Simulation summary

Crystal & Space group & System & Method & Remark & Result & measured \\
\hline
tetragonal Ca2Co4Ge3P & P4mm, tetragonal & - & r2SCAN+rVV10 & the magnetic order is undecided & net magnetic moment 0.09 μB/atom & - \\
hexagonal AlSc3 & P63/mmc, hexagonal & (10-13) surface plane & r2SCAN & - & surface energy 1.44 J/m2 & - \\
tetragonal S4SnZn2 & I-42m, tetragonal & - & r2SCANh & - & net magnetic moment 0.00 μB/atom & - \\
petzite (Ag3AuTe2) & - & - & r2SCAN+rVV10 & - & volume 23.2 Å³/atom & volume 23.30 Å³/atom (diffraction) \\
HoFe4B & P6/mmm & - & r2SCAN+DMFT at 600 K with a fixed double counting, paramagnetic, from the conductivity under 0.5 eV & - & plasma energy of the conductivity under 0.5 eV by DMFT 4.37 eV & - \\
orthorhombic ordered Sn0.75Ge0.25O2 & Immm, orthorhombic & - & r2SCAN, quasi-harmonic to first order & - & mean linear thermal expansion at 300 K by r2SCAN 4.4 10⁻⁶/K; mean linear thermal expansion from 300 to 1000 K by r2SCAN 5.8 10⁻⁶/K; mean Grüneisen parameter at 300 K by r2SCAN 1.01; thermal pressure coefficient at 300 K by r2SCAN 2.67 MPa/K; thermal expansion along a at 300 K by r2SCAN 3.5 10⁻⁶/K; thermal expansion along b at 300 K by r2SCAN 4.5 10⁻⁶/K & - \\
orthorhombic ordered Mg0.4Cd0.6Te0.2S0.8 & Cmc21, orthorhombic & temperature: 300 & derived from AMSET without the carriers' screening of phonons (r2SCAN's bands fitted to HSE06's, with spin-orbit coupling), and from the phonons' Boltzmann equation (r2SCAN) & - & peak figure of merit with electrons at 900 K for the lattice scaled from 300 K 0.294 & - \\
CuAu-ordered InGaSb2 & P-4m2 & - & HSE06, on the structure from HSEsol, of the electrons alone, at long wavelengths & - & refractive index in HSE06 3.703; birefringence in HSE06 0.008 & - \\
ZrNi4P2 & P42/mnm & - & r2SCAN & - & volume 12.0 Å³/atom & - \\
orthorhombic Li2Si3Sm2 & Cmcm, orthorhombic & - & r2SCAN & 4f moments left out & net magnetic moment 0.00 μB/atom & - \\
triclinic ordered TiSn0.125Si0.875 & P-1, triclinic & - & r2SCAN & - & bulk modulus 145 GPa & - \\
Ba2NiZn & Amm2 & - & r2SCAN+rVV10 & - & formation energy -0.03 eV/atom & - \\
stannite-type Cu2GeS4Zn & - & temperature: 300, bands: hse06, carriers: electrons, doping: 19 & strained cells' levels (r2SCAN, without spin-orbit coupling) & - & electrons' deformation potential 6.3 eV & - \\
monoclinic InKO & C2/m, monoclinic & - & r2SCAN+rVV10 & - & net magnetic moment 0.00 μB/atom & - \\
trigonal C3HfNb2 & P-3m1, trigonal & - & Eliashberg theory (on r2SCAN's linear response, with PBEsol's spin-orbit correction) & - & Sommerfeld coefficient γ in r2SCAN, with any correction for spin-orbit coupling 6.10 mJ/(mol K²); superconducting temperature by anisotropic Eliashberg theory in r2SCAN, with any correction for spin-orbit coupling 7.0 K; electron-phonon coupling λ 0.69; superconducting temperature by isotropic Eliashberg theory 7.2 K; spread of the superconducting gap over the Fermi surface in r2SCAN, with any correction for spin-orbit coupling 19 %; London penetration depth without defects in r2SCAN, with any correction for spin-orbit coupling 48 nm & - \\
rhombohedral As2CdSn2 & R-3m, rhombohedral & - & r2SCAN & - & formation energy -0.08 eV/atom & - \\